Benchmark for LuMn2O5 (Pbam)

Volume. Calculations give 10.57 Å³/atom with r²SCAN and 10.66 Å³/atom with r²SCAN+U. Measurements give 10.65 Å³/atom (diffraction).

Curie-Weiss temperature. Calculations give 21 K with r²SCAN+U. Measurements give -415 K (single crystal, Curie-Weiss fit above 55 K, magnetic susceptibility).

Density. Calculations give 7.17 g/cm³ with r²SCAN and 7.1 g/cm³ with r²SCAN+U. In the lab it is 7.05 g/cm³ (X-ray).